Computed values

Ag8In2Mg (001) (C2/m, No. 12), 12.6 Å slab | DFT-LDA | work function: 4.23 eV
K5AuCl4 (C2/m), (110) surface, 12.6 Å film | DFT (PBEsol) | surface energy: 0.31 J/m2
Nb2O5 (C2/m, No. 12), calcium replacing niobium, 1-in-8 replacement | r²SCAN+rVV10 (remark: doubtful: it relaxed to a cell whose proportions differ from the given one's by over 8%) | net spin moment of the cell: 1 μB | largest spin moment on one atom: 0.530 μB
F6InMoZn (P312, No. 149), neutral copper interstitial defect, 27-site supercell | OFR2 | calculated widest gap near the Fermi level: 0.628 eV | calculated gap between filled and empty levels: 0.294 eV
CdF6KLa (P-6, No. 174) | HSE06+BSE (remark: doubtful) | binding energy of the lowest direct exciton: 1.520 eV | energy of the lowest bright exciton: 5.894 eV | refractive index at 589 nm with excitons: 1.580
CoCu2Ni (P-6m2, No. 187) | MACE-MPA-0 (machine-learned potential) | energy of formation: 0.08 eV/atom
LuO4W (P2/c, No. 13) | DFT (PBEsol) | energy of formation: -2.71 eV/atom
wolframite InNbO4, gallium replacing indium, 1-in-4 replacement | r2SCAN meta-GGA | substitution energy: -0.05 eV
GaMg4Sn3Sr4 (Pm, No. 6) | DFT-LDA | volume: 27.3 Å³/atom
LaNiP (P63/mmc, No. 194), oxygen replacing phosphorus, 1-in-12 replacement | PBEsol+DMFT | largest lasting moment of a d shell in the paramagnet: 0.050 μB | largest instantaneous moment of a d shell: 0.998 μB
cubic AgO3Ta | r2SCAN meta-GGA | volume: 12.4 Å³/atom; vs experiment: AgO3Ta (R3c): volume = 12.10 Å³/atom (diffraction)
AlGa2In3N6 (P1, No. 1) | DFT (PBEsol) | onset of strong absorption (10 per μm): 2.459 eV | reflectance at 589 nm: 21.44 % | refractive index at 589 nm: 2.662 | extinction coefficient at 589 nm: 0.377 | refractive index at 193 nm: 2.292 | extinction coefficient at 193 nm: 1.450
BaAgO2 (P4/mmm), neutral Ba vacancy, 32-atom cell, from the pure elements | r2SCAN meta-GGA | defect formation energy: 8.14 eV
O4TaV (P2/c, No. 13), neutral oxygen self-interstitial, 24-site supercell | HISS | calculated gap between filled and empty levels: 2.638 eV | net spin moment of the cell: 6 μB | largest spin moment on one atom: 1.664 μB
AgZn4 (I4/mmm, No. 139), neutral vacant silver site, 25-site supercell | HSE06 hybrid DFT | density of states within about 0.4 eV of the Fermi level: 0.237 states/eV per atom
chalcopyrite AgInSe2 (I-42d), As substituting for In, 1 in 8 | r²SCAN+D3(BJ) | calculated widest gap near the Fermi level: 0.527 eV | calculated gap between filled and empty levels: 0.527 eV; vs experiment: undoped AgInSe2 (I-42d): band gap = 1.18 eV